AlInN2 (space group P4/mmm); DFT (LDA); mean atomic volume: 10.6 Å^3/atom
rhombohedral Fe4CoAl2 (space group R-3m); DFT-PBEsol; mean atomic volume: 11.2 Å^3/atom
cubic Sc2Ru6B (space group Fm-3m); DFT-r2SCAN; mean atomic volume: 14.2 Å^3/atom
Cd5HgTe6 (space group P31m); DFT-r2SCAN; mean atomic volume: 35.3 Å^3/atom
monoclinic ordered Ta0.5Nb2.5B4 (space group C2); DFT-r2SCAN; mean atomic volume: 10.4 Å^3/atom
rock-salt lutetium monosulfide; DFT-r2SCAN; mean atomic volume: 19.3 Å^3/atom; vs measured: volume 19.21 Å³/atom (diffraction)
Ba3Os2RuRh3P6 (space group F222); HSEsol; mean atomic volume: 19.3 Å^3/atom
tetragonal Nb3Si2 (space group P4/mbm); PET-OMAD-S (machine-learned potential); mean atomic volume: 15.6 Å^3/atom
La2Ni2Zn (space group C2/m); MACE-MPA-0 (machine-learned potential); mean atomic volume: 20.7 Å^3/atom
orthorhombic TaRhSi (space group Pnma); DFT-PBEsol; mean atomic volume: 14.3 Å^3/atom; vs measured: volume 14.51 Å³/atom (diffraction)
cubic ordered K0.25Na0.75H (space group Pm-3m); DFT-PBEsol; mean atomic volume: 16.1 Å^3/atom
GaTaO4 (space group Pnc2); DFT-HSE06; mean atomic volume: 10.6 Å^3/atom
triclinic SrAs2Se3S (space group P1); DFT-PBEsol; mean atomic volume: 27.2 Å^3/atom
orthorhombic Ti2TaP (space group Cmcm); N12; mean atomic volume: 14.9 Å^3/atom
orthorhombic Y2ScIrGa3Ge2 (space group Amm2); DFT-HSE06; mean atomic volume: 18.8 Å^3/atom
tetragonal Pd4Ag3 (space group I4/mmm); DFT-PBEsol; mean atomic volume: 15.4 Å^3/atom
NbW2Pt2Si6 (space group Cm); DFT-r2SCAN; mean atomic volume: 14.5 Å^3/atom
tetragonal CoNi2Ir (space group P4/mmm); PET-OMat-S (machine-learned potential); mean atomic volume: 11.9 Å^3/atom
orthorhombic Ga2Al2PSb2As (space group Pmm2); HSEsol; mean atomic volume: 24.6 Å^3/atom
Ti2FePdSb2 (space group I-42d); DFT-r2SCAN; mean atomic volume: 18.2 Å^3/atom
tetragonal Sr4Ru2CoNiSi4 (space group I-42m); PET-OMat-S (machine-learned potential); mean atomic volume: 24.2 Å^3/atom
Ra2AuO3 (space group Immm); PET-MAD-S 1.6 (machine-learned potential); mean atomic volume: 19.8 Å^3/atom
Co5MoSi4 (space group P4/mmm); DFT-PBEsol; mean atomic volume: 10.8 Å^3/atom
tetragonal TiMoPd (space group P4/nmm); r2SCAN+SOC; mean atomic volume: 15.5 Å^3/atom
rhombohedral Hf2GaN (space group R-3m); DFT-r2SCAN; mean atomic volume: 15.4 Å^3/atom
orthorhombic Hf4P3O (space group Cmmm); DFT-PBEsol; mean atomic volume: 16.0 Å^3/atom
monoclinic Mg2GeSiO6 (space group P2_1/c); rigid-ion Morse (force field); mean atomic volume: 9.0 Å^3/atom
monoclinic BaSbSe2F (space group P2_1/c); SevenNet-0+D3(BJ) (machine-learned potential); mean atomic volume: 26.5 Å^3/atom; vs measured: BaSbSe2F (P-1): volume 26.88 Å³/atom (293 K, diffraction)
TiRu2NiAl2 (space group P4mm); DFT-r2SCAN; mean atomic volume: 13.3 Å^3/atom
tetragonal Ru4PdSi5 (space group P4/mmm); PET-OMat-S (machine-learned potential); mean atomic volume: 13.0 Å^3/atom
monoclinic Rb3NbSeSTe2 (space group Cm); DFT-HSE06; mean atomic volume: 40.4 Å^3/atom
orthorhombic ordered Cd0.5Zn0.5S (space group Pna2_1); DFT-HSE06; mean atomic volume: 22.6 Å^3/atom